Computed values

| crystal | space group | experiment | method | remark | bulk/shear modulus ratio | P-wave velocity VP [km s⁻¹] | S-wave velocity VS [km s⁻¹] | average elastic wave velocity vm [km s⁻¹] | Debye temperature [K] | minimum lattice thermal conductivity [W/mK] |
|---|---|---|---|---|---|---|---|---|---|---|
| MgMnCo₂C | P4/mmm | - | r2SCAN | metallic, and in good metals electrons carry most of the heat | 1.47 | 6.47 | 3.87 | 4.28 | 561 | 1.5 |
| silicon dioxide | C222 | SiO2 (C2/c): mean speed of sound 5.042 km/s (measured elastic constants); SiO2 (amorphous): transverse speed of sound 3.75 km/s (approximate), Debye temperature 494 K (from elastic constants, Spectrosil fused silica, sound velocities); SiO2 (quartz, P3121): longitudinal speed of sound 5900 m/s | r2SCAN | - | 0.86 | 5.24 | 3.53 | 3.86 | 443 | 1.0 |
| Eu4As2O | I4/mmm | - | r2SCAN+rVV10 | - | 1.64 | 3.83 | 2.23 | 2.47 | 251 | 0.54 |
| SrMgMn(PO4)2 | P-1 | - | r2SCAN+U | - | 2.43 | 5.78 | 2.98 | 3.33 | 432 | 1.2 |
| La4Ru | I41/amd | - | r2SCAN | metallic, and in good metals electrons carry most of the heat | 2.00 | 2.88 | 1.58 | 1.76 | 161 | 0.32 |
| KTiPSe₅ | C2/m | - | r2SCAN+rVV10 | - | 2.27 | 2.80 | 1.48 | 1.65 | 163 | 0.35 |
| CaMgPtSn | Cmc2₁ | - | r2SCAN | metallic, and in good metals electrons carry most of the heat | 1.97 | 4.05 | 2.23 | 2.49 | 263 | 0.60 |
| BaYAg2 | P4/mmm | - | r2SCAN | metallic, and in good metals electrons carry most of the heat | 2.44 | 3.15 | 1.62 | 1.82 | 178 | 0.38 |
| nitromagnesite (Mg(NO₃)₂·6H₂O) | - | - | r2SCAN+rVV10 | - | 2.86 | 4.45 | 2.17 | 2.44 | 350 | 1.1 |
| SrMgIn | Pnma | - | r2SCAN | metallic, and in good metals electrons carry most of the heat | 1.77 | 3.78 | 2.14 | 2.38 | 227 | 0.46 |
| Sc₂VCo₃ | P6₃/mmc | - | r2SCAN | metallic, and in good metals electrons carry most of the heat | 2.28 | 5.70 | 3.00 | 3.35 | 416 | 1.1 |
| Ba3HfSn2O9 | P-3m1 | - | r2SCAN | - | 1.58 | 6.31 | 3.70 | 4.10 | 504 | 1.3 |